DFT results

Cu2ZnSi2 in C2/m; DFT (r2SCAN); formation energy from the elements 0.10 eV/atom
tetragonal BaAg₂InSe₄ in I4̄2m; r2SCAN+SOC; formation energy from the elements -0.90 eV/atom
triclinic C₆H₅IN₂ in P1̄; PET-MAD-S 1.6+D3(BJ) (machine-learned potential); formation energy from the elements -0.02 eV/atom
Cu3AlS4 in I-42m; MACE-MPA-0 (machine-learned potential); formation energy from the elements -0.52 eV/atom
hexagonal W₂TiS₆ in P6̄m2; LAK (remark: doubtful: it includes the strain energy of another functional's geometry); formation energy from the elements -1.00 eV/atom
monoclinic ordered Mg₀.₅Zn₁.₅MnSSe₂ in Cm; PET-OMat-S+D3(BJ) (machine-learned potential); formation energy from the elements -0.75 eV/atom
rhombohedral Ni₃Ge₄ in R3̄m; DFT (r2SCAN); formation energy from the elements -0.19 eV/atom
Au7Al3 in C2/m; PET-OMat-S (machine-learned potential); formation energy from the elements -0.28 eV/atom
tetragonal Sc₄PdAg₃ in P4/mmm; LAK (remark: doubtful: it includes the strain energy of another functional's geometry); formation energy from the elements -0.28 eV/atom
trigonal In₄NPBi₂ in P3m1; DFT (r2SCAN); formation energy from the elements 0.11 eV/atom
tetragonal CuIn₃Sb₂Te₂ in P4̄m2; WC (remark: doubtful: it includes the strain energy of another functional's geometry); formation energy from the elements -0.10 eV/atom
monoclinic FeV₂TeO₅ in Cm; r2SCAN+rVV10 (remark: doubtful: it includes the strain energy of another functional's geometry); formation energy from the elements -1.79 eV/atom
orthorhombic Ti₂Ga₃ in Cmcm; DFT (r2SCAN) (remark: doubtful: it includes the strain energy of another functional's geometry); formation energy from the elements -0.41 eV/atom
rhombohedral ordered Ca₀.₅Sr₀.₅S₀.₅Te₀.₅ in R3m; MS1; formation energy from the elements -2.00 eV/atom
trigonal Nb₄Ga₂BC in P312; DFT (PBEsol); formation energy from the elements -0.59 eV/atom
Na2MnSnTe4 in P-4; DFT (r2SCAN) (remark: doubtful: it relaxed to a cell whose proportions differ from the given one's by over 8%); formation energy from the elements -0.67 eV/atom
TiTaNbN3 in P3m1; LAK; formation energy from the elements -1.21 eV/atom
tetragonal Ta₃MoC₄ in I4/mmm; DFT (PBEsol); formation energy from the elements -0.49 eV/atom
Hf4AgIn3 in I4/mmm; DFT (r2SCAN); formation energy from the elements -0.17 eV/atom
NbCoPb in P-62m; DFT (r2SCAN) (remark: doubtful: it includes the strain energy of another functional's geometry); formation energy from the elements 0.31 eV/atom
tetragonal AuNi₂VS₄ in P4̄2m; PET-OMat-S (machine-learned potential); formation energy from the elements -0.53 eV/atom
trigonal ordered Pb₂HgSe₂.₅Te₀.₅ in P3̄m1; vdW-DF3-opt2; formation energy from the elements -0.39 eV/atom
monoclinic NbWAl₆ in C2/m; vdW-DF-C09 (remark: doubtful: it includes the strain energy of another functional's geometry); formation energy from the elements -0.25 eV/atom
LiBa4Ta3O12 in Im-3m; SevenNet-0 (machine-learned potential); formation energy from the elements -2.97 eV/atom
tetragonal Mo₈Ni in I4/mmm; hybrid DFT (HSE06); formation energy from the elements 0.16 eV/atom
orthorhombic GeSn₆C in Amm2; SCAN (remark: doubtful: it includes the strain energy of another functional's geometry); formation energy from the elements 0.45 eV/atom
hexagonal VPt₃ in P6₃/mmc; DFT (PBEsol); formation energy from the elements -0.46 eV/atom [experimental value: VPt3 (I4/mmm): formation enthalpy = -110 kJ/mol (direct synthesis calorimetry at 1473 K)]
cubic K₂MoO₄ in Fd3̄m; DFT (PBEsol); formation energy from the elements -2.10 eV/atom [experimental value: K2MoO4 (C2/m): formation enthalpy = -1498.7 kJ/mol (298 K)]
trigonal ordered In₀.₂₅Al₀.₇₅Sb₀.₆₂₅As₀.₃₇₅ in P3m1; DFT (r2SCAN); formation energy from the elements -0.31 eV/atom
cubic IrSn₂ in Fm3̄m; RPA@r2SCAN; formation energy from the elements -0.33 eV/atom
Ru2RhAl4 in R-3m; LAK; formation energy from the elements -0.67 eV/atom
tetragonal MgZnSnAl₂ in I4mm; PET-OMAD-S (machine-learned potential); formation energy from the elements 0.03 eV/atom